- hexagonal Hf₃CN₂ in P6₃22: r2SCAN a-axis lattice constant 5.481 Å, cell length c 5.456 Å, density 13.46 g/cm^3, average distance from each atom to its closest neighbor 2.280 Å, minimum first-shell coordination distance d_min of C 2.279 Å, first-shell C bond distance (max.) 2.279 Å
- LiCl in P63mc: SCAN volume per atom 20.4 A^3/atom; vs experiment: LiCl (Fm-3m): volume = 17.00 Å³/atom (diffraction)
- orthorhombic barium iron niobium oxide Ba₂FeNbO₆ in Amm2: PBEsol total magnetic moment per atom 0.43 μ_B/atom
- tetragonal intermetallic MnZn₃ in P4/mmm: PBE a-axis lattice constant 3.878 Å, cell length c 3.663 Å, density 7.569 g/cm^3, average distance from each atom to its closest neighbor 2.667 Å, minimum first-shell coordination distance d_min of Zn 2.667 Å, first-shell Zn bond distance (max.) 2.742 Å